Simulation summary

formula & space group & method & result & experimental value \\
\hline
cubic Cr$_3$Pt & Pm$\bar{3}$n & BEEF-vdW & ΔH$_f$ -0.06 eV/atom & - \\
Rb2CuRhF6 & Fm-3m & the Bethe-Salpeter equation (on r2SCAN's bands) & BSE binding energy of the lowest singlet exciton 0.234 eV; splitting between the lowest singlet and the lowest bright exciton 51 meV; first bright exciton's total oscillator strength 6.75 per nm³; exciton singlet–triplet splitting 142.4 meV & - \\
LaIn2I5 & P21/m & r2SCAN+rVV10 & ΔH$_f$ -1.10 eV/atom & - \\
tetragonal LiGaS$_2$ & I$\bar{4}$2d & HSE06 & calculated energy band gap 4.22 eV & LiGaS2 (orthorhombic Pna21): band gap = 4.15 eV (single crystal, optical absorption) \\
Cs2TaVN4 & I-4 & LDA & total magnetic moment per atom 0.00 Bohr magnetons per atom & - \\
triclinic W$_3$O$_6$(BO$_3$)$_2$ & P1 & HSE06 & calculated energy band gap 3.54 eV & - \\
tetragonal Y$_2$CuO$_2$ & I4/mmm & r²SCAN & spectral width of the transparent region above the lowest plasmon frequency 0.00 eV; energy width of the hyperbolic regime 1.42 eV; metric chroma (C*) 8; perceptual lightness L* 54; colour coordinate a* -1; b* -8 & - \\
hexagonal Th$_5$In$_3$ & P6$_3$/mcm & r²SCAN & density 10.01 g/cm^3; signed distance to the hull of all other phases (positive above) 55 meV per atom; energy of cohesion 4.88 eV/atom; density of states at the Fermi energy 1.09 per eV per atom & - \\